Calculated properties

With DFT-LDA, we obtain for LiYbRhSb in F4̄3m a magnetic moment per atom of 0.0 μB/atom. With HSE06+BSE, we obtain for CCl3F in Pnma an electron–hole binding energy of the lowest direct excitonic state of 3.258 eV, a photon energy of the first optically allowed exciton resonance of 4.702 eV and a BSE refractive index at 589 nm of 1.696. With PBEsol+D3(BJ), we obtain for C₃₄H₂₀F₄O₂ in P1̄ (pressure: 1.5 GPa) (remark: doubtful) an average electron effective mass of 2.19 m_0. With DFT (r2SCAN), we obtain for Ge2SnC2 in Ima2 a DOS near EF (about ±0.2 eV) of 0.354 states/eV per atom. With rev-vdW-DF2+SOC, we obtain for RbMnP in P4/nmm a magnitude of the largest atomic orbital magnetic moment of 0.006 Bohr magnetons. With hybrid DFT (HSE06), we obtain for ordered SnS₀.₄Te₀.₆ in R3̄m (at the lattice parameters of Pb₅S₂Te₃) a computed direct band gap of 0.342 eV. With DFT-LDA, we obtain for CH₃N₃O₂Se in P1̄ (pressure: 8 GPa) a computed band gap Eg of 3.3 eV. Calculations on ordered SbGaSe₁.₅Te₁.₅ in P2/m (+3.6% shear, axes [010] and [100]) with rev-vdW-DF2 yield a DOS near EF (about ±0.2 eV) of 0.358 states/eV per atom, a strain-induced change in total energy of 2.774 meV/atom and a τ of 0.883 GPa. With DFT (PBEsol), we obtain for NbFe₂Ni₅ in I4/mmm (at the lattice parameters of CrFe₂Ni₅) a polycrystalline transverse sound velocity of 3.397 km s⁻¹ and a Debye characteristic temperature from elastic data of 513.7 K. With DFT (PBEsol), we obtain for Fe₃Pd₂Pt₄Ni₃ in P2/m a DOS near EF (about ±0.4 eV) of 0.966 states/eV per atom, a spin polarisation near the Fermi level of -52.49 % and a largest on-site spin moment of 3.194 Bohr magnetons. With HISS, we obtain for AuNiF₆ in P3 a computed band gap Eg of 0.0 eV. Calculations on Mn3Ge in I4/mmm with optB88-vdW yield a magnetic moment per atom of 0.2 μB/atom. Measurements on it find a saturation moment per atom of 0.23 μB (D0_22, 298 K, composition Mn3.4Ge). With DFT (PBEsol), we obtain for SnO₂ in Fd3̄m (+4.5% shear, axes [110] and [001]) a computed band gap Eg of 1.8 eV. In the lab, unstrained SnO2 (P42/mnm) shows a band gap of 3.6 eV (300 K, optical). Calculations on P2-NaCoO₂ in P6₃/mmc with DFT (PBEsol) yield an E_f of -1.4 eV atom⁻¹. Calculations on Nb7Sn in I4/mmm with DFT (PBEsol) yield an elastic tensor component C33 of 228.3 GPa, an elastic tensor component C44 of 35.86 GPa, a Poisson's ratio νH in the Hill approximation of 0.384, a vL (polycrystal) of 5.114 km s⁻¹, a polycrystalline transverse sound velocity of 2.219 km s⁻¹ and a Debye characteristic temperature from elastic data of 284.8 K. Calculations on La₄SbP₂Se in P2/m with DFT (r2SCAN) yield a DOS near EF (about ±0.2 eV) of 0.306 states/eV per atom, an arithmetic mean of the Voigt and Reuss shear moduli of 41.11 GPa, a VRH Young's modulus of 103.0 GPa, a Poisson's ratio νH in the Hill approximation of 0.252, a vL (polycrystal) of 4.668 km s⁻¹ and a polycrystalline transverse sound velocity of 2.687 km s⁻¹. Calculations on C₆H₁₈SSi₂ in C2/c with HSE06+D3 yield a computed band gap Eg of 5.9 eV. With PET-MAD-S 1.6 (machine-learned potential), we obtain for PdAuAl₂ in C2/m a bulk modulus K of 108 GPa. With DFT (PBEsol), we obtain for CrPtGa in P3m1 (remark: doubtful; without LO-TO splitting) a highest Γ-point phonon frequency of 258 1/cm. Calculations on Ga₂Al₄Sb₅As in Cm with PET-MAD-S 1.6 (machine-learned potential) (remark: without LO-TO splitting) yield a highest Γ-point phonon frequency of 343 1/cm. With r²SCAN-L, we obtain for Li₇TaO₆ in R3 (-0.5% equibiaxial strain in (101̄0)) (remark: doubtful) an average electron effective mass of 2.70 m_0. With PET-OMat-S (machine-learned potential), we obtain for TaNb₂Mo₈ in C2/m (-1% equibiaxial strain in (001)) an average volume per atom of 16 Å³/atom. With DFT-LDA, we obtain for Ge4Si7C in P3m1 (remark: doubtful: it includes the strain energy of another functional's geometry) an E_f of 0.2 eV atom⁻¹. With PET-OMat-S (machine-learned potential), we obtain for Ni6AgAuZn4 in I4/mmm an E_f of -0.1 eV atom⁻¹.